Computed values

| compound | space group | experimental value | theory | average volume per atom [A^3/atom] |
|---|---|---|---|---|
| Y8BiSb3S6 | P-6m2 | - | PET-OMat-S (machine-learned potential) | 28.0 |
| MnFePBr | Pmm2 | - | rVV10 | 18.6 |
| AlGaB2N4 | Amm2 | - | PBEsol | 8.2 |
| HfS3 | P2_1/m | - | PBE+D3(BJ) | 19.8 |
| Sc2InN3 | P-3m1 | - | SevenNet-0 (machine-learned potential) | 11.9 |
| O3-KCrS2 | - | volume = 19.99 Å³/atom (diffraction) | r²SCAN | 20.4 |
| ordered Nb3Al0.5In0.5 | Pm-3 | - | MACE-MPA-0 (machine-learned potential) | 18.3 |
| zinc-blende AgBr | - | AgBr (Fm-3m): volume = 24.07 Å³/atom (diffraction) | GFN1-xTB (tight binding) | 31.6 |
| MgZnGe2O6 | R3 | - | PBE | 10.2 |
| LaLu5ScAlO12 | Cm | - | r²SCAN | 13.3 |
| SnGe2 | Cm | - | PBE+D3(BJ) | 27.2 |
| MoSiC2 | P6_3mc | - | PET-OMat-S (machine-learned potential) | 11.7 |
| Li4Bi2NbSbO12 | Imm2 | - | MACE-MPA-0+D3(BJ) (machine-learned potential) | 15.0 |
| BiAsO4 | I4_1/a | volume = 12.58 Å³/atom (diffraction) | PBEsol | 12.7 |
| ordered Al0.25In0.75Sb | P-43m | - | MACE-MPA-0 (machine-learned potential) | 34.4 |
| Co2PdNi2 | I4mm | - | LDA | 11.0 |